{"compound": "CsI (cesium iodide)", "space_group": "Pm3̄m", "system": "in the CsBr lattice", "method": "GGA-PBE", "mean electronic relative permittivity": 3.652, "long-wavelength refractive index (mean over directions)": 1.911, "birefringence (extraordinary less ordinary index)": 0.000, "experiment": "unstrained CsI (Pm-3m): electronic permittivity 3 (mid-infrared, as embedding medium), refractive index 1.79 (emission peak 550 nm)"}
{"compound": "Zn4S2SeTe", "space_group": "Pmm2", "method": "GGA-PBEsol", "remark": "doubtful", "mean electronic relative permittivity": 7.367, "long-wavelength refractive index (mean over directions)": 2.714}
{"compound": "B1 In1 N2", "space_group": "P3m1", "method": "GGA-PBEsol", "remark": "doubtful", "mean electronic relative permittivity": 8.026, "long-wavelength refractive index (mean over directions)": 2.833}
{"compound": "CdCl₂ (cadmium chloride)", "space_group": "R3̄m", "method": "PBE+D3", "mean electronic relative permittivity": 3.465, "long-wavelength refractive index (mean over directions)": 1.862, "birefringence (extraordinary less ordinary index)": -0.176, "experiment": "refractive index 1.85 (at 589 nm, middle principal value)"}
{"compound": "wurtzite GaN", "space_group": "P63mc", "system": "+1.5% biaxial strain in the (0001) plane, other dimensions held", "method": "PBE+D3(BJ)", "mean electronic relative permittivity": 6.193, "long-wavelength refractive index (mean over directions)": 2.489, "experiment": "unstrained GaN (wurtzite, P63mc): electronic permittivity 5.35 (high-frequency), refractive index 2.6 (at 360 nm, near band-gap wavelength)"}
{"compound": "LiH", "space_group": "Fm-3m", "method": "GGA-PBEsol", "mean electronic relative permittivity": 4.697, "long-wavelength refractive index (mean over directions)": 2.167, "birefringence (extraordinary less ordinary index)": 0.000, "experiment": "electronic permittivity 3.61, refractive index 1.9 (prism indices at 436-589 nm extrapolated to infinite wavelength)"}
{"compound": "corundum-type indium oxide", "space_group": "R3̄c", "system": "(0001) biaxial strain, ε∥ = +2%, ε⊥ = 0", "method": "GGA-PBE", "remark": "doubtful", "mean electronic relative permittivity": 5.759, "long-wavelength refractive index (mean over directions)": 2.400, "experiment": "unstrained In2O3 (Ia-3): electronic permittivity 3.95; unstrained In2O3 (cubic, Tl2O3 type, Ia-3): refractive index 2.08 (at 589.3 nm)"}
{"compound": "YIn2N3", "space_group": "P-3m1", "system": "on the lattice of YSc2N3", "method": "GGA-PBE", "remark": "doubtful", "mean electronic relative permittivity": 9.004, "long-wavelength refractive index (mean over directions)": 3.001}
{"compound": "ordered Sc₀.₅Al₀.₅N", "space_group": "P4/mmm", "method": "GGA-PBEsol", "remark": "doubtful", "mean electronic relative permittivity": 10.53}
{"compound": "CaBrCl", "space_group": "P2/m", "method": "GGA-PBE", "mean electronic relative permittivity": 3.028, "long-wavelength refractive index (mean over directions)": 1.740}
{"compound": "sodium silver bromide NaAgBr₂", "space_group": "P4/mmm", "method": "DFT-LDA", "mean electronic relative permittivity": 4.840, "long-wavelength refractive index (mean over directions)": 2.200, "birefringence (extraordinary less ordinary index)": 0.007}
{"compound": "vacancy-ordered double perovskite rubidium hexabromostannate", "method": "GGA-PBEsol", "remark": "doubtful", "mean electronic relative permittivity": 3.645, "long-wavelength refractive index (mean over directions)": 1.909}
{"compound": "rock-salt NaF", "space_group": "Fm-3m", "method": "r2SCAN+D3(BJ)-ATM", "mean electronic relative permittivity": 1.828, "long-wavelength refractive index (mean over directions)": 1.352, "birefringence (extraordinary less ordinary index)": 0.000, "experiment": "electronic permittivity 1.74 (rocksalt, long-wavelength electronic), refractive index 1.32 (visible spectrum)"}
{"compound": "indium gallium aluminum nitride InGaAl₂N₄", "space_group": "I4̄", "system": "pressure: 7.5 GPa", "method": "r²SCAN", "mean electronic relative permittivity": 5.068}
{"compound": "trirutile magnesium antimonate", "method": "GGA-PBE", "remark": "doubtful", "mean electronic relative permittivity": 4.303, "long-wavelength refractive index (mean over directions)": 2.075, "experiment": "refractive index 1.885 (bystromite, at 589 nm)"}
{"compound": "CuAu-ordered AlGaAs2", "space_group": "P-4m2", "method": "GGA-PBE", "remark": "doubtful", "mean electronic relative permittivity": 11.98, "long-wavelength refractive index (mean over directions)": 3.461}
{"compound": "ordered In₀.₅Al₀.₅N", "space_group": "P3m1", "system": "uniaxial strain ∥ [0001]: +1%, transverse dimensions constant", "method": "GGA-PBEsol", "remark": "doubtful", "mean electronic relative permittivity": 6.551}
{"compound": "ordered Mg₀.₅Cd₀.₅Te", "space_group": "P3m1", "system": "pressure: 8 GPa", "method": "GGA-PBEsol", "mean electronic relative permittivity": 6.905, "long-wavelength refractive index (mean over directions)": 2.628}
{"compound": "ZrNF (zirconium nitride fluoride)", "space_group": "F4̄3m", "system": "under uniaxial strain of +1% in the [001] direction", "method": "GGA-PBE", "mean electronic relative permittivity": 6.755}
{"compound": "YScGaN3", "space_group": "I4mm", "method": "GGA-PBEsol", "remark": "doubtful", "mean electronic relative permittivity": 12.35, "long-wavelength refractive index (mean over directions)": 3.514}
{"compound": "C2 Si1 Zr1", "space_group": "R3m", "system": "under uniaxial strain of -0.8% in the [0001] direction", "method": "GGA-PBEsol", "remark": "doubtful", "mean electronic relative permittivity": 14.61, "long-wavelength refractive index (mean over directions)": 3.822}
{"compound": "copper aluminum titanium oxide CuAlTi₂O₆", "space_group": "R3", "system": "(0001) biaxial strain, ε∥ = +2.4%, ε⊥ = 0", "method": "r²SCAN", "remark": "doubtful", "mean electronic relative permittivity": 7.718, "long-wavelength refractive index (mean over directions)": 2.778}
{"compound": "aluminum vanadium carbide AlVC₂", "space_group": "P6₃mc", "method": "GGA-PBEsol", "remark": "doubtful", "mean electronic relative permittivity": 18.41}
{"compound": "Ba2CaTeO6", "space_group": "Fm-3m", "method": "GGA-PBEsol", "mean electronic relative permittivity": 4.009, "lowest optical phonon at the zone centre (negative if imaginary) [cm⁻¹]": -54.46}